Calculated properties

GLLB-SC run on Zn3Pb3TeS2Se3 (#157) finished: calculated lowest direct bandgap = 2.152 eV
HSE06 run on ZrTiS4 (zirconium titanium sulfide) (#164), +1% biaxial strain in the (0001) plane (remark: doubtful: the step to a band edge, which was taken from another method's bands, may not hold here) finished: calculated lowest direct bandgap = 1.020 eV
HSE06@PBE run on RbLiMgF4 (rubidium lithium magnesium fluoride) (#123), at 4 GPa finished: calculated lowest direct bandgap = 8.074 eV
HSE06@PBE run on SnSiO4 (#5), -1% uniaxial strain along [001] finished: calculated lowest direct bandgap = 4.682 eV
HSE06 run on marcasite-type iron diphosphide (#58), +4.5% biaxial strain in the (001) plane, other dimensions held finished: calculated lowest direct bandgap = 1.806 eV
HSE06@PBE run on perovskite barium stannate, at 6 GPa finished: calculated lowest direct bandgap = 3.021 eV; vs expt.: BaSnO3 (cubic perovskite, Pm-3m) at ambient pressure: smallest direct gap = 3.57 eV (single crystal, 300 K, STEM-EELS)
PBE0@PBE run on zinc selenide finished: calculated lowest direct bandgap = 3.096 eV; vs expt.: band gap = 2.8 eV (bulk)
GGA-PBE run on InAlO3 (indium aluminum oxide) (#194), at 3 GPa finished: calculated lowest direct bandgap = 2.814 eV
HSE06@PBE run on Al2PAs (#160) finished: calculated lowest direct bandgap = 2.881 eV
LDA run on Pb2ZrSnO6 (lead zirconium tin oxide) (#38), -1% biaxial strain in the (100) plane finished: calculated lowest direct bandgap = 2.401 eV
HSE06@PBE run on gallium selenide, atomically thin sheet, on the lattice of GaTe finished: calculated lowest direct bandgap = 1.913 eV
r2SCANh run on V2BiTaLi4O12 (#146), +2.4% biaxial strain in the (0001) plane, other dimensions held finished: calculated lowest direct bandgap = 2.628 eV
PBE0@PBE run on Zn5HgS6 (zinc mercury sulfide) (#156), on the lattice of Cd5HgS6 finished: calculated lowest direct bandgap = 2.094 eV
GW (G₀W₀@PBEsol) run on K2TaNbO6 (potassium tantalum niobium oxide) (#99) finished: calculated lowest direct bandgap = 3.675 eV
GW (G₀W₀@PBE) run on potassium phosphide (#194) finished: calculated lowest direct bandgap = 0.515 eV
GW (G₀W₀@PBE) run on ScMg2Se3F (P-6m2), +3% biaxial strain in the (0001) plane finished: calculated lowest direct bandgap = 3.046 eV